First-principles data

C4H12Si (Pnma) (at 4 GPa) was studied in HSE06+D3, where its lattice constant a equals 11.93 Å, its b-axis lattice constant equals 7.201 Å, its unit-cell parameter c equals 5.756 Å, its ρ equals 1.185 g/cc, its average distance from each atom to its closest neighbor equals 1.132 Å and its minimum first-shell distance around C equals 1.085 Å. In experiments on C4H12Si (Pnma), a = 13.131, b = 8.198, c = 6.329 Å (single crystal, 100 K, single-crystal X-ray diffraction, on the paper's own axes).
Y5C (R-3m) was studied in r2SCAN, where its lattice constant a equals 3.603 Å, its unit-cell parameter c equals 45.43 Å, its ρ equals 4.454 g/cc, its average distance from each atom to its closest neighbor equals 3.032 Å, its minimum first-shell distance around C equals 2.479 Å and its longest center-to-vertex distance in the C coordination polyhedron equals 2.479 Å.
BaN6 (No. 11) was studied in PBEsol, where its lattice constant a equals 5.420 Å, its b-axis lattice constant equals 4.331 Å, its unit-cell parameter c equals 9.533 Å, its ρ equals 3.330 g/cc, its average distance from each atom to its closest neighbor equals 1.418 Å and its conventional unit cell angle β equals 99.32 °. Experiment gives it a = 5.448, b = 4.399, c = 9.613 Å (single crystal, single-crystal X-ray diffraction, on the paper's own axes) and a density of 3.22 g/cm³.
Within r2SCAN, NiCo3Si8 (No. 65) (-0.8% biaxial strain in the (001) plane) is found to have a lattice constant a of 7.474 Å, a b-axis lattice constant of 10.56 Å, a unit-cell parameter c of 3.784 Å, a ρ of 5.117 g/cc, an average distance from each atom to its closest neighbor of 2.284 Å and a minimum first-shell distance around Co of 2.277 Å.
InGaAl4N2P4 (No. 8) was studied in HSE06, where its lattice constant a equals 6.339 Å, its b-axis lattice constant equals 11.00 Å, its unit-cell parameter c equals 6.334 Å, its ρ equals 3.523 g/cc, its average distance from each atom to its closest neighbor equals 2.080 Å and its conventional unit cell angle β equals 108.5 °.
TaNb5P6 (Amm2) was studied in r2SCAN, where its lattice constant a equals 6.642 Å, its b-axis lattice constant equals 3.328 Å, its unit-cell parameter c equals 17.32 Å, its ρ equals 7.213 g/cc, its average distance from each atom to its closest neighbor equals 2.539 Å and its minimum first-shell distance around Nb equals 2.540 Å.
Pb5SnZnSe7 (No. 160) (at 1.5 GPa) was studied in r2SCAN, where its lattice constant a equals 4.226 Å, its unit-cell parameter c equals 72.78 Å, its ρ equals 7.846 g/cc, its average distance from each atom to its closest neighbor equals 2.968 Å, its minimum first-shell distance around Se equals 2.758 Å and its longest center-to-vertex distance in the Se coordination polyhedron equals 3.077 Å.
Within HSE06, Ca3SiO (No. 62) (-0.5% biaxial strain in the (010) plane) is found to have a lattice constant a of 6.622 Å, a b-axis lattice constant of 9.441 Å, a unit-cell parameter c of 6.641 Å, a ρ of 2.629 g/cc, an average distance from each atom to its closest neighbor of 2.506 Å and a minimum first-shell distance around O of 2.353 Å. When Ca3SiO (Pnma) is measured, a = 6.666, b = 9.426, c = 6.676 Å (diffraction, on the paper's own axes).
chalcopyrite CdGeAs2 was studied in PBEsol, where its lattice constant a equals 5.950 Å, its unit-cell parameter c equals 11.32 Å, its ρ equals 5.548 g/cc and its average distance from each atom to its closest neighbor equals 2.494 Å. Experiment gives it a = 5.942 Å (chalcopyrite, X-ray diffraction) and a density of 5.6 g/cm³ (chalcopyrite, 298 K, crystalline).
Within r2SCAN, CoB (No. 141) (-0.5% biaxial strain in the (001) plane) is found to have a lattice constant a of 2.915 Å, a unit-cell parameter c of 14.30 Å, a ρ of 7.624 g/cc, an average distance from each atom to its closest neighbor of 1.923 Å, a minimum first-shell distance around B of 1.800 Å and a longest center-to-vertex distance in the B coordination polyhedron of 1.800 Å. In the lab, unstrained CoB (orthorhombic, Pnma) shows a density of 7.32 g/cm³.
Within r2SCAN, La6CoSn2 (No. 189) (-0.75% biaxial strain in the (0001) plane) is found to have a lattice constant a of 8.400 Å, a unit-cell parameter c of 4.512 Å, a ρ of 6.804 g/cc, an average distance from each atom to its closest neighbor of 3.171 Å, a minimum first-shell distance around Co of 2.917 Å and a longest center-to-vertex distance in the Co coordination polyhedron of 2.917 Å.
IrSn4 (No. 68) (-3.6% biaxial strain in the (010) plane) was studied in r2SCAN, where its lattice constant a equals 6.122 Å, its b-axis lattice constant equals 11.93 Å, its unit-cell parameter c equals 6.077 Å, its ρ equals 9.988 g/cc, its average distance from each atom to its closest neighbor equals 2.731 Å and its minimum first-shell distance around Ir equals 2.731 Å.